Calculated properties

At the DFT-PBEsol level, a Se dopant on a C site (Se_C) in C2 Mo3 N2 Ti1 (P-3m1) (1/8 substitution) shows an a-axis length of 2.900 Å, a unit-cell parameter c of 11.38 Å, a doped-site bond distance d_avg, averaged over the 6 nearest neighbours of 2.345 Å and a lattice volume change on a per-atom basis of 3.496 %.
At the PET-OMat-S (machine-learned potential) level, a neutral In monovacancy (V_In) (next to 1 In and 3 Se) in Ga1 In3 S1 Se3 (P3m1) (pure-element reservoirs, 32-atom supercell) (remark: doubtful: it includes the strain energy of another functional's geometry) shows an E_f of 2.41 eV.
According to DFT (LDA), Mn2 P1 Sb1 Se6 (R3) (remark: doubtful: it includes the strain energy of another functional's geometry) has a ΔHf of -0.08 eV per atom.
According to PBE+D3, the (11-20) surface plane of N2 Sr1 Zn2 (P-3m1) (3.6 Å thick film) has an E_vac − E_CBM of 2.62 eV.
According to MACE-MPA-0 (machine-learned potential), a neutral H monovacancy (V_H) (site 1 of 3) in H5 Ti4 (P-42m) (supercell of 36 atoms, under hydrogen-rich conditions) has an E_f of 1.03 eV.
At the LDA (VWN) level, a Bi dopant on a vanadium site (Bi_V) in rutile vanadium dioxide (25% Bi doping, +2.4% biaxial strain in the (001) plane) shows an average DOS within approximately ±0.4 eV of the Fermi level of 0.480 states/eV per atom, a degree of spin polarisation around EF of 69.20 %, a total spin magnetic moment of the cell of 1.955 μB and a largest on-site spin moment of 0.730 μB.
At the PET-OMat-S (machine-learned potential) level, the (110) surface plane of Co1 Fe2 Mn1 (P4mm) (7.9 Å thick film) shows a surface energy of 2.43 J/m2.
At the SevenNet-l3i5 (machine-learned potential) level, As2 Ga1 In3 Sb2 (Pm) shows a ΔHf of 0.00 eV per atom.
At the r²SCAN+SOC level, a 2D slab of Ge2 In1 S5 Sb1 (P3m1) (2 ML) (remark: doubtful) shows an E_vac − E_CBM of 4.66 eV.
At the DFT-PBEsol level, fcc zirconium shows a mean atomic volume of 22.2 Å3/atom. Experimentally, Zr (Im-3m) has a volume of 23.72 Å³/atom (diffraction).
At the DFT-PBE level, a 2D slab of Mo3 S1 Se7 W1 (Cm) (1L) (remark: doubtful) shows an E_vac − E_CBM of 3.94 eV.
At the DFT-PBE level, the (11-20) surface plane of Au2 In1 Sb2 Sn1 (R3m) (4.8 Å thick film) shows a surface energy of 0.34 J/m2.